Calculated properties

Hg6SSe3Te2 in P3m1 was studied in GGA-PBEsol, where its E_f equals -0.15 eV/atom.
Within PBE+D3(BJ), W3TiSe5Te3 in Pm is found to have an E_f of -0.45 eV/atom.
monoclinic CoFe in P21/m was studied in r²SCAN (remark: doubtful: it includes the strain energy of another functional's geometry), where its E_f equals -0.12 eV/atom.
Experiment gives ThIr2 (Fd-3m) a formation enthalpy of -234 kJ/mol (give or take 0.035, by high-temperature direct synthesis calorimetry). Within r2SCAN+rVV10, ThIr2 in Fd-3m is found to have an E_f of -0.86 eV/atom.
rhombohedral Sr3MgSi8 in R32 was studied in SevenNet-0 (machine-learned potential) (remark: doubtful: it relaxed to a cell whose proportions differ from the given one's by over 8%), where its E_f equals -0.24 eV/atom.
hexagonal Rb2CdHfSe4 in P-6m2 was studied in SCAN (remark: doubtful: it includes the strain energy of another functional's geometry), where its E_f equals -0.90 eV/atom.
Within GGA-PBE, trigonal ordered Ga0.5Al0.5As in P3m1 is found to have an E_f of -0.41 eV/atom.
Within GGA-PBEsol, orthorhombic Sr2ZrTiO6 in Pmm2 is found to have an E_f of -3.31 eV/atom.
Within r²SCAN, trigonal YGdO3 in P3m1 (remark: doubtful: it includes the strain energy of another functional's geometry) is found to have an E_f of -3.81 eV/atom.
Within MACE-MPA-0 (machine-learned potential), triclinic ScInSnSiO7 in P1 is found to have an E_f of -2.47 eV/atom.
orthorhombic Sc3GaAl2N6 in Amm2 was studied in GGA-PBEsol, where its E_f equals -1.43 eV/atom.
Within GGA-PBE, CdP2 in Pna21 is found to have an E_f of -0.15 eV/atom.